- intermetallic Hf$_2$FeAl$_3$ (space group Pmna, no. 53): r²SCAN mean atomic volume 16 Å3/atom
- BiSiSe$_3$ (space group R-3, no. 148): r²SCAN+rVV10 mean atomic volume 27 Å3/atom
- TiV$_2$O$_4$ (titanium vanadium oxide) (space group P-3m1, no. 164): r²SCAN+U mean atomic volume 12 Å3/atom
- MoSbO5 (space group P1): r²SCAN+rVV10 mean atomic volume 12 Å3/atom
- half-Heusler NiMgSb: r²SCAN mean atomic volume 18 Å3/atom
- KNaHgSn (space group P21/m): r²SCAN+rVV10 mean atomic volume 32 Å3/atom
- SrSnO (strontium tin oxide) (space group P4/mmm, no. 123): r²SCAN mean atomic volume 22 Å3/atom
- InAlTe$_3$ (indium aluminum telluride) (space group Cc, no. 9): r²SCAN+rVV10 mean atomic volume 34 Å3/atom
- Ca$_2$Si (calcium silicide) (space group Fm-3m, no. 225): r²SCAN mean atomic volume 31 Å3/atom
- BaMo$_2$O$_6$ (barium molybdenum oxide) (space group P-1, no. 2): r²SCAN mean atomic volume 15 Å3/atom
- Cu$_3$PS$_4$ (space group I-42m, no. 121), spin polarisation off: r²SCAN+rVV10 mean atomic volume 17 Å3/atom [experiment: Cu3PS4 (Pmn21): volume = 17.52 Å³/atom (diffraction)]
- intermetallic BaTaAg (space group P6$_3$/mmc, no. 194): r²SCAN mean atomic volume 32 Å3/atom
- MgTa2Mn (space group Fm-3m), no spin: r²SCAN mean atomic volume 16 Å3/atom
- PdNiCa$_2$NH (space group Pmmm, no. 47): r²SCAN mean atomic volume 15 Å3/atom
- intermetallic Ti$_2$Zn$_3$Sn (space group Pmc2$_1$, no. 26): r²SCAN mean atomic volume 16 Å3/atom
- ZnPtS$_2$ (zinc platinum sulfide) (space group P2/m, no. 10), spin polarisation off: r²SCAN+rVV10 mean atomic volume 19 Å3/atom